First-principles data

formula & space group & case & functional & cell volume per atom [Å³ per atom] & expt. \\
\hline
cubic Cu3Mg3As4 & P-43m & biaxially strained by +3% in the (001) plane & PET-OMat-S (machine-learned potential) & 21 & - \\
fluorite-type CoSi2 & Fm-3m & - & PBE & 13 & volume 12.87 Å³/atom (diffraction) \\
NiAs-type CrSb & P6_3/mmc & at a pressure of 5 GPa & r2SCAN & 20 & CrSb (P63/mmc) at ambient pressure: volume 19.88 Å³/atom (diffraction) \\
hexagonal NbHfP2 & P-6m2 & +1.5% uniaxial deformation along [1-100] & MACE-MPA-0 (machine-learned potential) & 17 & - \\
orthorhombic Ni2Pt3MnFe2 & Cmmm & - & PET-OMat-S (machine-learned potential) & 13 & - \\
monoclinic ordered Hf0.25Zr0.5Ti0.25O2 & Cm & biaxially strained by +0.75% in the (010) plane & PBEsol & 14 & - \\
orthorhombic VWC2 & Pmm2 & biaxially strained by +3% in the (001) plane & optB88-vdW & 10 & - \\
orthorhombic InB7N7P & Imm2 & - & LDA & 11 & - \\
tetragonal SiS2 & I-42d & - & PET-OMat-S+D3(BJ) (machine-learned potential) & 21 & volume 21.34 Å³/atom (diffraction) \\
Pt & Fm-3m & -0.8% biaxial strain in the (001) plane & GFN1-xTB (tight binding) & 17 & unstrained Pt (Fm-3m): volume 15.09 Å³/atom (diffraction) \\
NbMo & R-3m & - & PBE+D2 & 17 & - \\
hexagonal-diamond Ge & P63/mmc & - & PBEsol & 23 & Ge (Fd-3m): volume 22.63 Å³/atom (diffraction) \\